Calculated properties

CrTaTi in #63 by DFT-r2SCAN → energy of formation 0.07 eV per atom
Cu₂GeO₄ in #12, transition: Néel by HSE06 fit to orders → mean-field Néel temperature by the fit to orders in HSE06 299 K, Curie-Weiss temperature by the fit to orders in HSE06 -339 K [observed: Cu2GeO4 (spinel, I41/amd): Curie-Weiss temperature -89 K]
BiCuC₂O₆ in #4 by DFT-r2SCAN → energy of formation -1.25 eV per atom
BAsO₃Se in #4 by r2SCAN+rVV10 → volume 16.6 Å³ per atom
Ni5Pd2Cu in P4/mmm by DFT-PBEsol → shear modulus 79 GPa, Young's modulus 211 GPa
AuCaO₂ in #47, non-spin-polarized by DFT-r2SCAN → density 7.67 g/cm³, cohesive energy 4.54 eV/atom, states at Fermi level 0.111 per eV per atom
Mo₂ZnO₄ in #227, (101) surface plane by r2SCAN+U → surface energy 1.64 J/m²
Hg₅Pd₆Ni in #129 by DFT-r2SCAN → density 14.09 g/cm³, energy above competing phases 36 meV/atom, cohesive energy 2.80 eV/atom, states at Fermi level 0.36 per eV per atom
V₂O₅ in #12 by r2SCAN+rVV10 → energy of formation -2.36 eV per atom [observed: V2O5 (Pmmn): formation enthalpy -2.296 eV/atom (298.15 K)]
Sc2Co2In in P4/mbm, (211) surface by DFT-r2SCAN → surface energy 1.53 J/m²
NbAgO₄ in #14 by DFT-r2SCAN → energy of formation -1.61 eV per atom
MgCdZnO3 in Cm by DFT-r2SCAN → calculated least direct gap 1.87 eV
2H-TaS2 in P63/mmc by r2SCAN+rVV10 → volume 19.5 Å³ per atom [observed: volume 19.18 Å³/atom (diffraction)]
HfLa₂O₄ in #62 by DFT-r2SCAN → density 6.63 g/cm³, energy above competing phases 113 meV/atom, cohesive energy 7.03 eV/atom
Cs5Au6 in P4/mmm, (111) surface by DFT-r2SCAN → surface energy 0.18 J/m²
NiSi₂O₅ in #60 by r2SCAN+U → volume 11.7 Å³ per atom